Simulation summary

Calculations on 2H-tungsten ditelluride (+1.5% uniaxial strain along [1-100]) with HSE06@PBE yield a calculated VBM–CBM gap of 1.1 eV. Measurements on WTe2 (6-layer polytype, Pmn21) find a band gap of 0.03 eV (film, doped, 2 layers, 10 K, ARPES). With DFT-PBE, we obtain for MgZnTe2 [P1] (Cm order with 58% unlike pairs) a calculated VBM–CBM gap of 1.6 eV. With PBE+D3(BJ), we obtain for BiTeCl (bismuth tellurochloride) [P6<sub>3</sub>mc] (-0.8% biaxial strain in the (0001) plane) a calculated VBM–CBM gap of 1.3 eV. As measured, unstrained BiTeCl (polar hexagonal layered, P63mc) has a band gap of 0.7 eV (optical spectroscopy). Calculations on InGaSTe [Pm] (+1.6% biaxial strain in the (001) plane) with DFT-r2SCAN yield a calculated VBM–CBM gap of 1.1 eV. With HSE06@PBE, we obtain for Na<sub>3</sub>BiSe<sub>3</sub> [P2<sub>1</sub>3] a calculated VBM–CBM gap of 2.5 eV. With GLLB-SC, we obtain for beta-silicon nitride (+2.25% shear strain between [11-20] and [1-100]) a calculated VBM–CBM gap of 7.0 eV. Experimentally, unstrained Si3N4 (amorphous) has a band gap of 5.0 eV (298 K). With DFT-PBE, we obtain for Cd<sub>3</sub>B<sub>2</sub>Sn<sub>3</sub>C<sub>2</sub> [P-6m2] (+0.8% biaxial strain in the (0001) plane) a calculated VBM–CBM gap of 0.0 eV. Calculations on a nanosheet of InSbSTe<sub>2</sub> (on the lattice of BiSbSTe2) with DFT-PBE yield a calculated VBM–CBM gap of 0.3 eV.